Computed values

At the r2SCAN+U level, YMn3(BO3)4 in R3 shows a Curie temperature of 65 K, a mean field temperature of 125 K, a Curie Weiss temperature of 125 K, a magnon bandwidth of 30 meV, a spin wave stiffness of 28 meV Å² and an exchange stiffness of 0.67 pJ/m.
According to DFT-HSE06, potassium cadmium rhodium fluoride (KCdRhF6) in Imma has a theoretical least direct gap of 3.44 eV and a theoretical band gap with spin-orbit coupling of 3.40 eV.
According to DFT-HSE06, tin tantalum fluoride (SnTaF7) in P21/m has a theoretical band gap of 5.58 eV.
According to r2SCAN+rVV10, C6O2F4 in P21/c has a volume of 11.5 Å³/atom. Experiment gives it a volume of 12.27 Å³/atom (100 K, diffraction).
At the DFT-r2SCAN level, ordered BaZr0.5Ti0.5N2 in P4mm shows a hole mass (in the ab plane) of 0.46 m_e.
According to DFT-r2SCAN, zinc tungsten oxide in P21/c has an electron mass (along c) of 0.31 m_e, an electron mass (along b) of 0.49 m_e and an electron mass (normal to the bc plane) of 6.2 m_e.
At the DFT-r2SCAN level, europium oxysulfate in C2/c shows a states at the Fermi level of 0.11 per eV per atom.
At the DFT-r2SCAN level, strontium lutetium rhodium oxide (Sr3LuRhO6) in R-3c shows an electron effective mass of 6.20 m_e.
According to DFT-r2SCAN, Mn6Rh5Pt intermetallic in Immm has a states at the Fermi level of 0.52 per eV per atom.
At the r2SCAN+rVV10 level, HgS in Pmmn shows an electron mass (along a) of 0.065 m_e, an electron mass (along c) of 0.14 m_e and an electron mass (along b) of 0.16 m_e. In experiments on HgS (sphalerite, F-43m), the electron mass is 0.045 m_e. In experiments on HgS (β, F-43m), the electron mass is 0.028 m_e.
According to DFT-r2SCAN, La3Rh4Al2 in C2/m has a states at the Fermi level per eV per atom of its element (La 5d) of 0.61, a states at the Fermi level per eV per atom of its element (La 4f) of 0.060, a states at the Fermi level per eV per atom of its element (Rh 4d) of 0.29 and a states at the Fermi level per eV per atom of its element (Al 3p) of 0.42.
At the r2SCAN+rVV10 level, sodium protactinium bromide (NaPaBr4) in C2/m shows a formation energy of -1.62 eV/atom.
According to r2SCAN+rVV10, C8H8N2S2 in P21/c has a volume of 10.6 Å³/atom.
At the r2SCAN+rVV10 level, ordered LaSbTe0.5S0.5 in P4mm shows an absorption of a small sphere in water (400 to 700 nm) of 17 μm²/μm³ and an absorption of a small sphere in water (700 to 1350 nm) of 7.8 μm²/μm³.
At the DFT-r2SCAN level, rubidium lithium americium oxide (RbLiAmO3) in Cmcm shows a formation energy of -2.42 eV/atom.
At the DFT-r2SCAN level, ZnSe3O9 in Cc shows an elastic constant (C46) of 3.0 GPa.
At the DFT-r2SCAN level, ilmenite-type ZnTiO3 in R-3 shows a field gradient Vzz (Zn) of 2.11 ×10²¹ V/m², a field gradient's asymmetry (Zn) of 0.00, a quadrupole coupling size (Zn) of 6.24 MHz, a highest NQR line (Zn) of 1.87 MHz, a field gradient Vzz (Ti) of 2.84 ×10²¹ V/m² and a field gradient's asymmetry (Ti) of 0.00.
At the DFT-r2SCAN level, Cu3Ag intermetallic in C2/m shows a resistivity times mean free path along worst axis of 8.34 ×10⁻¹⁶ Ω m².
At the r2SCAN+rVV10 level, C9H6O2 in P-1 shows a bulk over shear modulus of 2.33, a longitudinal sound speed of 3.84 km/s, a transverse sound speed of 2.01 km/s, a mean sound speed of 2.24 km/s, a Debye temperature of 313 K and a minimum lattice thermal conductivity of 0.96 W/(m K).
At the DFT-r2SCAN level, Au4InSn2Bi in I4/mmm shows a reflectance (450 nm) of 84 %, a reflectance (550 nm) of 82 %, a reflectance (633 nm) of 83 % and a reflectance (650 nm) of 83 %.
At the DFT-r2SCAN level, rubidium potassium gold oxide (Rb2K5Au5O2) in Immm shows a theoretical least direct gap with spin-orbit coupling of 0.75 eV.
At the DFT-r2SCAN level, Sr5Mg intermetallic in C2/m shows an elastic constant (C46) of -1.9 GPa.
According to r2SCAN+rVV10, yttrium manganese indium sulfide (YMnInS3) in Pnma has an electrons per atom (filled shells, Y 4d) of 1.8, an electrons per atom (filled shells, Mn 3d) of 5.3, a band centre from the valence band top (filled shells, Mn 3d) of -3.01 eV, an electrons per atom (filled shells, In 5s) of 1.8, a band centre from the valence band top (filled shells, In 5s) of -2.96 eV and an electrons per atom (filled shells, In 5p) of 1.0.
According to r2SCAN+rVV10, calcium lanthanum arsenide (CaLa3As4) in Pm-3m has an absorption of a small sphere in water (400 to 700 nm) of 12 μm²/μm³ and an absorption of a small sphere in water (700 to 1350 nm) of 11 μm²/μm³.